First-principles data

## anticotunnite Li$_2$S
r2SCANh results
formation energy: -1.48 eV per atom
expt.: Li2S (Fm-3m): formation enthalpy = -441.4 kJ/mol (298 K)

## orthorhombic LiFeO$_2$ [No. 33]
DFT (r2SCAN) results
formation energy: -1.93 eV per atom
expt.: LiFeO2 (cubic, Fm-3m): formation enthalpy = -769 kJ/mol (298 K)

## orthorhombic TlFeBr$_3$ [No. 74]
r2SCAN+U+rVV10 results
formation energy: -0.85 eV per atom

## monoclinic In$_2$Te$_3$ [No. 4]
r2SCAN+rVV10 results
formation energy: -0.31 eV per atom
expt.: In2Te3 (F-43m): formation enthalpy = -192 kJ/mol

## hexagonal CaNiO$_3$ [No. 186], NSP calculation
DFT (r2SCAN) results
formation energy: -1.87 eV per atom

## orthorhombic SrLaO$_2$Cl [No. 63]
r2SCAN+rVV10 results
formation energy: -3.29 eV per atom

## La3Al2 [P-3m1]
DFT (r2SCAN) results
formation energy: -0.22 eV per atom

## Pd2IrSb [F-43m]
DFT (r2SCAN) results
formation energy: -0.12 eV per atom

## MnCrBr6 [Fdd2]
r2SCAN+U results
formation energy: -0.93 eV per atom

## rhombohedral Y$_3$Cu$_2$Zn$_2$P$_5$ [No. 166]
DFT (r2SCAN) results
formation energy: -1.06 eV per atom

## K2Zn3S4 [Ibam]
DFT (PBE) results
formation energy: -0.97 eV per atom

## orthorhombic Li$_6$MgMoO$_6$F$_2$ [No. 71]
DFT (r2SCAN) results
formation energy: -2.57 eV per atom

## hexagonal TiWN$_2$ [No. 194]
DFT (r2SCAN) results
formation energy: -0.97 eV per atom

## triclinic Zn$_2$AlSn$_5$ [No. 2]
DFT (r2SCAN) results
formation energy: 0.04 eV per atom

## ThI3Cl [P41]
r2SCAN+rVV10 results
formation energy: -1.66 eV per atom

## monoclinic Zn$_2$Ni$_3$GaO$_8$ [No. 12]
DFT (r2SCAN) results
formation energy: -1.45 eV per atom